Crystal  Symmetry  Case  Method  Calculated band gap Eg [eV]  observed
scrutinyite (plumbic oxide)  -  -  LDA (VWN)  0.00  PbO2 (β, P42/mnm): optical gap = 1.7 eV
ordered SnSe0.2Te0.8  R-3m  -  AK13  0.26  -
ordered Mo0.75W0.25O3  Cm  -  DFT (LDA)  1.57  -
Co2Ag  I4/mmm  -  hybrid DFT (HSE06)  0.00  -
TaNbPd  P4/nmm  ε_biax = -4.5% in the (001) plane  DFT-PBEsol  0.00  -
InSbSe2  R3m  same cell size and shape as InSbS2  DFT (LDA)  0.00  -
HfTaO4  P4/nmm  -  hybrid DFT (HSE06)  0.00  -
ordered Sr0.5Ca0.5NbO3  Pmn2_1  -  DFT-PBEsol  0.00  -
VWGe4  C2/m  ε_biax = -0.8% in the (100) plane  DFT-PBEsol  0.00  -
8H-carborundum  P6_3mc  under +3.6% shear between [11-20] and [1-100]  hybrid DFT (HSE06)  2.36  unstrained SiC (8-layer polytype, P63mc): band gap = 2.8 eV (optical)
UNi4Al  F-43m  -  DFT (r2SCAN)  0.00  -
Co4PtNiAl2  Cmmm  -  DFT (LDA)  0.00  -